CsLuS₂ in P6₃/mmc was studied in PW91, where its average volume per atom equals 27.8 Å^3/atom.
Within PBEsol, NbOsCo3Cu3 in P-4m2 is found to have a magnetic moment of 0.38 μB/atom.
A two-dimensional crystal of butter of antimony was studied in PBEsol (remark: doubtful), where its reciprocal of the direction-averaged inverse hole effective mass equals 3.650 m₀.
When unstrained TaGe2 (P6222) is measured, the volume is 15.79 Å³/atom (diffraction). Within PBEsol, TaGe2 in P6222 (+1% uniaxial strain along [0001]) is found to have an average volume per atom of 15.9 Å^3/atom.
Within GFN1-xTB (tight binding), Al₅B₂P₇ in Imm2 is found to have a lowest Γ-point phonon frequency excluding acoustic modes (imaginary reported as negative) of 79.61 cm-1.
CsNiAsO4 in Pna21 was studied in PBE+U, where its average volume per atom equals 18.4 Å^3/atom.
Within PBEsol, Zr₂N₂O in I4/mmm (remark: doubtful) is found to have an average volume per atom of 17.4 Å^3/atom.
Experimentally, NaF (Fm-3m) has a band gap of 11.0 eV. sodium fluoride in Pm-3m was studied in GW (G0W0 from PBEsol), where its theoretical lowest direct band-gap energy E_dir equals 10.25 eV.
Within HSE06@PBE, GeSiO4 in P21 (+1.5% biaxial strain in the (001) plane, other dimensions held) is found to have a theoretical lowest direct band-gap energy E_dir of 5.877 eV.
Ir₆GeAs in R-3m was studied in PET-OMat-S (machine-learned potential), where its average volume per atom equals 15.3 Å^3/atom.
Within r2SCAN+rVV10, Lu₄IrAuAg₂ in R-3m (uniaxial [0001] strain of -3.6%) is found to have a DOS within ~0.2 eV of E_F of 0.512 states/eV per atom.
YRe₂SiC in Cmcm (+3.6% shear deformation between [010] and [001]) was studied in LAK, where its DOS within ~0.2 eV of E_F equals 0.382 states/eV per atom.
Measurements on Si (diamond, Fd-3m) find a smallest direct gap of 3.4 eV (approximate). bct elemental silicon in I4/mmm was studied in LDA (remark: doubtful: the gap is so narrow that the bands may be crossed or inverted), where its theoretical lowest direct band-gap energy E_dir equals 0.275 eV.
Ga₂InB₃N₆ in P3m1 was studied in PET-OMat-S (machine-learned potential), where its formation energy per atom equals -0.23 eV atom⁻¹.
CGeSi₄ in Imm2 was studied in PET-MAD-S 1.6 (machine-learned potential), where its arithmetic mean of the Voigt and Reuss shear moduli equals 66.75 GPa, its polycrystalline Young's modulus (Hill) equals 166.8 GPa, its Voigt-Reuss-Hill Poisson ratio ν_VRH equals 0.249, its Vickers hardness (empirical model) equals 10.08 GPa, its longitudinal wave speed c_L in a polycrystal equals 7.822 km s⁻¹ and its transverse elastic wave velocity in the polycrystal equals 4.520 km s⁻¹.
W₂CAl in R-3m (at the lattice parameters of W₂CSi) was studied in PBEsol, where its DOS within ~0.2 eV of E_F equals 0.865 states/eV per atom and its mean Fermi velocity ⟨v_F⟩ equals 3.690 10⁵ m/s.
Within PBEsol, ordered Cd₀.₇₅Zn₀.₂₅Te in Cm is found to have an average volume per atom of 32.6 Å^3/atom.
Within LDA, monoclinic Cr3Se4 in C2/m (+2% uniaxial strain along [010], other dimensions held) is found to have a theoretical VBM–CBM gap of 0.00 eV.
Within rigid-ion Morse (force field), ZrTi₂O₆ in C2 (-1.5% (100) biaxial strain) (remark: doubtful) is found to have a strain energy per atom of 0.393 meV atom⁻¹ and a mean in-plane stress σ_∥ (positive = tensile) of -0.115 GPa.
In experiments on unstrained CoFe (wairauite, Pm-3m), the density is 8.23 g/cm³ (calculated from X-ray cell). CoFe in R-3m (uniaxial [0001] strain of +0.75%) was studied in PBEsol, where its length of lattice vector a equals 2.483 Å, its unit cell dimension c equals 12.17 Å, its density equals 8.799 g/cm³, its nearest-neighbor distance averaged over all atoms equals 2.483 Å, its minimum first-shell coordination distance d_min of Co equals 2.483 Å and its longest center-to-vertex distance in the Co coordination polyhedron equals 2.484 Å.
Sc₂Ge₂Te₅ in P-3m1 (+1.6% (0001) biaxial strain) was studied in rev-vdW-DF2, where its theoretical lowest direct band-gap energy E_dir equals 0.749 eV.
SnGeSi₂O₈ in Imm2 (-1% (010) biaxial strain) was studied in r2SCAN, where its effective mass of electrons equals 0.34 m₀.
Within PBE+U, SrRu₂Mn₂O₉ in Cmcm is found to have a magnetic moment of 0.36 μB/atom.
cryolite-type sodium hexafluoroscandate was studied in PBEsol, where its formation energy per atom equals -3.27 eV atom⁻¹.